HfPd₂Pt (P4/mmm) was studied in HSEsol+SOC (remark: without LO-TO splitting), where its highest zone-center phonon equals 208 cm⁻¹.

C₄Si₂TiW (P3m1) was studied in r2SCAN meta-GGA (remark: without LO-TO splitting), where its highest zone-center phonon equals 777 cm⁻¹.

Within PET-OMAD-S (machine-learned potential), CaMgSn (P63mc) (remark: without LO-TO splitting) is found to have a highest zone-center phonon of 253 cm⁻¹.

In experiments on unstrained MoSi2 (I4/mmm), the highest zone-centre phonon is 440 cm⁻¹ (Raman scattering). Within SevenNet-l3i5 (machine-learned potential), molybdenum disilicide (MoSi₂) (P4/mmm) (using the FeSi₂ cell parameters) (remark: without LO-TO splitting) is found to have a highest zone-center phonon of 695 cm⁻¹.

Within PET-OMat-S (machine-learned potential), CaPt₂Y (P4/mmm) (uniaxially strained by +0.75% along [001]) (remark: without LO-TO splitting) is found to have a highest zone-center phonon of 219 cm⁻¹.

GeZr₂ (P4/nmm) was studied in r2SCAN meta-GGA (remark: without LO-TO splitting), where its highest zone-center phonon equals 257 cm⁻¹.

CdIn₂O₆Zn₂ (R3m) (at p = 5 GPa) was studied in r2SCAN meta-GGA (remark: without LO-TO splitting), where its highest zone-center phonon equals 709 cm⁻¹.

BeSb₂Si (I4̄2d) was studied in r2SCAN meta-GGA (remark: without LO-TO splitting), where its highest zone-center phonon equals 502 cm⁻¹.

In₂SeSn (I4̄2d) was studied in PET-OMAD-S (machine-learned potential) (remark: without LO-TO splitting), where its highest zone-center phonon equals 189 cm⁻¹.

Within PET-OMAD-S (machine-learned potential), Ag2HgSnSe2Te2 (Fmm2) (remark: without LO-TO splitting) is found to have a highest zone-center phonon of 200 cm⁻¹.

Within PET-MAD-S 1.6 (machine-learned potential), HfMoN₃Zr (P6̄m2) (remark: without LO-TO splitting) is found to have a highest zone-center phonon of 651 cm⁻¹.

Within r2SCAN+D3(BJ), carbon tetrachloride (CCl₄) (I4̄2m) (remark: without LO-TO splitting) is found to have a highest zone-center phonon of 711 cm⁻¹.